[GGA-PBEsol] Pt2Ni2GeSi3 (Pm), +0.8% equibiaxial strain in (001): D(E) averaged from about 0.2 eV below to about 0.2 eV above EF = 0.304 states/eV per atom, strain-induced change in total energy = 1.349 meV atom⁻¹, average in-plane normal stress (+ tensile, − compressive) = 2.148 GPa
[GGA-PBE] Zr3VB4 (Pm): D(E) averaged from about 0.2 eV below to about 0.2 eV above EF = 0.612 states/eV per atom
[GGA-PBEsol] HfTiS4 (I-4m2), pressurized to 5 GPa (remark: doubtful): D(E) averaged from about 0.2 eV below to about 0.2 eV above EF = 0.146 states/eV per atom
[GGA-PBEsol] Eu2STe (R-3m) (remark: doubtful): D(E) averaged from about 0.2 eV below to about 0.2 eV above EF = 0.759 states/eV per atom, spin polarization near the Fermi level = 83.11 %
[GGA-PBEsol] beta-Co: D(E) averaged from about 0.2 eV below to about 0.2 eV above EF = 1.142 states/eV per atom, average band velocity magnitude at EF = 3.741 10⁵ m/s, spin polarization near the Fermi level = -73.83 %, maximum local spin moment = 1.612 Bohr magnetons [expt.: Co (cubic close-packed (fcc), nanocrystalline, Fm-3m): ordered moment = 1.8 μB (film, 21.6 nm, for Co, 300 K, SQUID magnetometry)]
[revPBE] NbMoN2 (P-3m1), -1.5% equibiaxial strain in (0001): D(E) averaged from about 0.2 eV below to about 0.2 eV above EF = 0.450 states/eV per atom
[GGA-PBEsol] VInAs (C2): D(E) averaged from about 0.2 eV below to about 0.2 eV above EF = 0.614 states/eV per atom
[LDA] rocksalt VC (Fm-3m): D(E) averaged from about 0.2 eV below to about 0.2 eV above EF = 0.570 states/eV per atom, average band velocity magnitude at EF = 4.631 10⁵ m/s, intraband plasma frequency ωp (isotropic average) = 6.084 eV, ρ0λ averaged over transport directions = 6.414 10⁻¹⁶ Ω m²